r2SCAN+SOC predicts that In3Na2Cl5 (C2/m) has an average volume per atom of 27.7 Å³ per atom.
LDA predicts that AuLaOS (Cmme) has an average volume per atom of 18.3 Å³ per atom.
r2SCAN predicts that La2Au4ZnGaIn2 (C222) has an average volume per atom of 22.6 Å³ per atom.
LDA gives CuAuMg6Zn4 (Imm2) an average volume per atom of 15.9 Å³ per atom.
SevenNet-0 (machine-learned potential) gives SnSrO3 (R-3c) an average volume per atom of 13.8 Å³ per atom. Experimentally, SnSrO3 (Pnma) has a volume of 13.13 Å³/atom (diffraction).
MACE-MPA-0 (machine-learned potential) predicts that Cs6OTe2 (Fm-3m) has an average volume per atom of 44.5 Å³ per atom.
r2SCAN predicts that IrPdSrGe2 (I-4m2) has an average volume per atom of 19.5 Å³ per atom.
PET-OMat-S (machine-learned potential) predicts that AlCuNi (Cmcm) (+2.4% biaxial strain in the (010) plane) has an average volume per atom of 12.3 Å³ per atom.
r2SCAN gives ordered Cs0.5Rb0.5Au (P4/mmm) an average volume per atom of 36.7 Å³ per atom.
LDA predicts that Au2ZnSiTe4 (I-4) has an average volume per atom of 28.0 Å³ per atom.
PBEsol predicts that half-Heusler MgPtSb (F-43m) (+0.5% biaxial strain in the (110) plane) has an average volume per atom of 20.7 Å³ per atom.
rVV10 predicts that In2Ga2SSe3 (Pm) has an average volume per atom of 27.2 Å³ per atom.
HSE06 gives wolframite-type ScTaO4 (P2/c) (-0.75% biaxial strain in the (010) plane) an average volume per atom of 11.5 Å³ per atom.
PBEsol gives Ga7P3As2Sb2 (R3m) an average volume per atom of 23.1 Å³ per atom.
rev-vdW-DF2 gives MgHgSe2 (I-42d) an average volume per atom of 28.2 Å³ per atom.
BEEF-vdW gives LiH (R3m) (-3% biaxial strain in the (0001) plane) an average volume per atom of 7.6 Å³ per atom. Experiment gives unstrained LiH (Fm-3m) a volume of 8.16 Å³/atom (diffraction).
LDA gives Hf2LiGa (Fm-3m) an average volume per atom of 16.9 Å³ per atom.
HSE06 predicts that In4NAs3 (P3m1) (at 4.5 GPa) has an average volume per atom of 23.5 Å³ per atom.
PBEsol predicts that B2 RuZr (Pm-3m) has an average volume per atom of 16.9 Å³ per atom. As measured, it has a volume of 17.21 Å³/atom (diffraction).
PBEsol gives ordered In0.8Ga0.2As (Imm2) an average volume per atom of 27.0 Å³ per atom.
PET-OMAD-S+D3(BJ) (machine-learned potential) predicts that Sr2TeI2 (P-3m1) has an average volume per atom of 38.1 Å³ per atom.
HSE06 predicts that Ta2Ti3N5 (P-6m2) has an average volume per atom of 10.1 Å³ per atom.
PBEsol predicts that ordered Ba0.8Ca0.2Te (I4/mmm) (+2.4% biaxial strain in the (110) plane) has an average volume per atom of 41.6 Å³ per atom.
PBEsol gives AlAu5Li (P4/mmm) an average volume per atom of 16.9 Å³ per atom.
HSE06 gives CdAg2GeS4 (I-42m) (-2% uniaxial strain along [100]) an average volume per atom of 23.2 Å³ per atom.
PET-OMat-S (machine-learned potential) predicts that AlBN2 (R3m) (at 6 GPa) has an average volume per atom of 8.1 Å³ per atom.
HISS+SOC predicts that Zn2BaGe2 (I4/mmm) has an average volume per atom of 21.5 Å³ per atom.
rVV10 gives Bi2OS2 (P4/nmm) (+3% biaxial strain in the (001) plane) an average volume per atom of 23.5 Å³ per atom.
GFN1-xTB (tight binding) gives B3N2P (I-4m2) (-1.5% biaxial strain in the (110) plane) an average volume per atom of 7.6 Å³ per atom.
r2SCAN gives CaCo2SiGe (Fmm2) an average volume per atom of 15.3 Å³ per atom.
PBEsol predicts that CuNiSn (P4/nmm) has an average volume per atom of 14.8 Å³ per atom.
HSE06 predicts that GaAlNb7TaGe2 (P1) has an average volume per atom of 16.9 Å³ per atom.